Calculated properties

Within PBEsol on HSE06 bands + spin-orbit coupling, trigonal Se (P3121) (+2.25% shear strain between [0001] and [1-100]) is found to have an electron mobility at 300 K (mean over directions) of 298.8 cm²/(V s). In experiments on unstrained Se (P3121), the electron mobility is 2 cm²/(V s) (293 K).

Sc3InN4 (Pmmm) (-1.2% biaxial strain in the (010) plane) was studied in PBEsol on HSE06 bands + spin-orbit coupling, where its electron mobility at 300 K (mean over directions) equals 408.1 cm²/(V s), its electron mobility at 300 K (in the strained plane, on average) equals 552.5 cm²/(V s) and its electron mobility at 300 K (normal to the strained plane) equals 119.2 cm²/(V s).

Within PBEsol on HSE06 bands + spin-orbit coupling, LiAuS (Cmcm) is found to have an electron mobility at 300 K (mean over directions) of 66.92 cm²/(V s) and a hole mobility at 300 K (mean over directions) of 40.76 cm²/(V s).

Ga2AlNP2 (Imm2) (-3% biaxial strain in the (001) plane) was studied in PBEsol on HSE06 bands + spin-orbit coupling, where its electron mobility at 300 K (mean over directions) equals 1437 cm²/(V s), its electron mobility at 300 K (in the strained plane, on average) equals 1264 cm²/(V s), its electron mobility at 300 K (normal to the strained plane) equals 1782 cm²/(V s), its hole mobility at 300 K (mean over directions) equals 153.5 cm²/(V s) and its hole mobility at 300 K (normal to the strained plane) equals 64.57 cm²/(V s).

Within PBEsol on HSE06 bands + spin-orbit coupling, AgAlSe2 (P-4m2, #115) (under biaxial strain of +2.4% in the (001) plane) is found to have an electron mobility at 300 K (mean over directions) of 611.2 cm²/(V s), an electron mobility at 300 K (in the strained plane, on average) of 623.2 cm²/(V s), an electron mobility at 300 K (normal to the strained plane) of 587.1 cm²/(V s), a hole mobility at 300 K (mean over directions) of 45.51 cm²/(V s), a hole mobility at 300 K (in the strained plane, on average) of 44.32 cm²/(V s) and a hole mobility at 300 K (normal to the strained plane) of 47.88 cm²/(V s).

Ga2S3 (Imm2, #44) was studied in PBEsol on HSE06 bands + spin-orbit coupling, where its electron mobility at 300 K (mean over directions) equals 225.8 cm²/(V s) and its hole mobility at 300 K (mean over directions) equals 12.95 cm²/(V s). Experiment gives Ga2S3 (β, P63mc) an electron mobility of 30 cm²/(V s) (300 K, n-type).

RbInO2 (R-3m) (+1.5% uniaxial strain along [0001]) was studied in PBEsol on HSE06 bands + spin-orbit coupling, where its electron mobility at 300 K (mean over directions) equals 141.3 cm²/(V s), its electron mobility at 300 K (along the stress) equals 109.3 cm²/(V s) and its electron mobility at 300 K (across the stress, on average) equals 157.3 cm²/(V s).

Within PBEsol on HSE06 bands + spin-orbit coupling, BeZnPb2N4 (I-4, #82) is found to have an electron mobility at 300 K (mean over directions) of 4421 cm²/(V s), an electron mobility at 300 K (in the basal plane) of 5154 cm²/(V s), an electron mobility at 300 K (along c) of 2953 cm²/(V s), a hole mobility at 300 K (mean over directions) of 84.32 cm²/(V s), a hole mobility at 300 K (in the basal plane) of 86.69 cm²/(V s) and a hole mobility at 300 K (along c) of 79.58 cm²/(V s).

Within PBEsol on HSE06 bands + spin-orbit coupling, ZnAlPSe (R3m, #160) (under biaxial strain of +0.8% in the (0001) plane) is found to have an electron mobility at 300 K (mean over directions) of 188.4 cm²/(V s), an electron mobility at 300 K (in the strained plane, on average) of 197.0 cm²/(V s) and an electron mobility at 300 K (normal to the strained plane) of 171.4 cm²/(V s).

Within PBEsol on HSE06 bands + spin-orbit coupling, Ca4PAsO (I4mm, #107) is found to have an electron mobility at 300 K (mean over directions) of 91.06 cm²/(V s), an electron mobility at 300 K (in the basal plane) of 113.6 cm²/(V s), an electron mobility at 300 K (along c) of 45.90 cm²/(V s), a hole mobility at 300 K (mean over directions) of 32.37 cm²/(V s), a hole mobility at 300 K (in the basal plane) of 29.02 cm²/(V s) and a hole mobility at 300 K (along c) of 39.08 cm²/(V s).

Al2CS (I-42d, #122) was studied in PBEsol on HSE06 bands + spin-orbit coupling, where its electron mobility at 300 K (mean over directions) equals 478.2 cm²/(V s), its electron mobility at 300 K (in the basal plane) equals 554.8 cm²/(V s), its electron mobility at 300 K (along c) equals 325.1 cm²/(V s), its hole mobility at 300 K (mean over directions) equals 53.46 cm²/(V s), its hole mobility at 300 K (in the basal plane) equals 57.39 cm²/(V s) and its hole mobility at 300 K (along c) equals 45.60 cm²/(V s).

Within PBEsol on HSE06 bands + spin-orbit coupling, rhombohedral BN (under biaxial strain of +1% in the (0001) plane) (remark: doubtful: the result may have an error that comes from the set-up or the analysis) is found to have an electron mobility at 300 K (mean over directions) of 286.4 cm²/(V s), an electron mobility at 300 K (in the strained plane, on average) of 343.4 cm²/(V s) and an electron mobility at 300 K (normal to the strained plane) of 172.6 cm²/(V s). Experiment gives BN (zincblende, F-43m) an electron mobility of 200 cm²/(V s) (n-type, highest achieved, donor density 6e16 cm-3).

SrBaTi2N4 (P4mm, #99) was studied in PBEsol on HSE06 bands + spin-orbit coupling, where its electron mobility at 300 K (mean over directions) equals 133.9 cm²/(V s), its electron mobility at 300 K (in the basal plane) equals 200.9 cm²/(V s) and its electron mobility at 300 K (along c) equals 0.033 cm²/(V s).

Within PBEsol on HSE06 bands + spin-orbit coupling, rutile SnO2 (P42/mnm) is found to have an electron mobility at 300 K (mean over directions) of 379.6 cm²/(V s), an electron mobility at 300 K (in the basal plane) of 327.6 cm²/(V s), an electron mobility at 300 K (along c) of 483.5 cm²/(V s), an electron mobility at 300 K (in the strained plane, on average) of 405.6 cm²/(V s) and an electron mobility at 300 K (normal to the strained plane) of 327.6 cm²/(V s). In experiments on SnO2 (P42/mnm), the electron mobility is 240 cm²/(V s) (approximate), the electron mobility is 240 cm²/(V s) (rutile, single crystal, 300 K, Hall mobility) and the electron mobility is 240 cm²/(V s) (single crystal, 295 K, Hall mobility, Hall effect).

Within PBEsol on HSE06 bands + spin-orbit coupling, half-Heusler HfPdSn (F-43m) (+2.4% biaxial strain in the (111) plane) is found to have an electron mobility at 300 K (mean over directions) of 191.3 cm²/(V s), an electron mobility at 300 K (in the strained plane, on average) of 203.8 cm²/(V s), an electron mobility at 300 K (normal to the strained plane) of 166.3 cm²/(V s), a hole mobility at 300 K (mean over directions) of 217.6 cm²/(V s), a hole mobility at 300 K (in the strained plane, on average) of 130.2 cm²/(V s) and a hole mobility at 300 K (normal to the strained plane) of 392.5 cm²/(V s).

Zn3SSe2 (I-4m2, #119) (under biaxial strain of +2.4% in the (001) plane) was studied in PBEsol on HSE06 bands + spin-orbit coupling, where its electron mobility at 300 K (mean over directions) equals 569.6 cm²/(V s), its electron mobility at 300 K (in the strained plane, on average) equals 572.8 cm²/(V s), its electron mobility at 300 K (normal to the strained plane) equals 563.4 cm²/(V s), its hole mobility at 300 K (mean over directions) equals 66.25 cm²/(V s), its hole mobility at 300 K (in the strained plane, on average) equals 58.48 cm²/(V s) and its hole mobility at 300 K (normal to the strained plane) equals 81.79 cm²/(V s).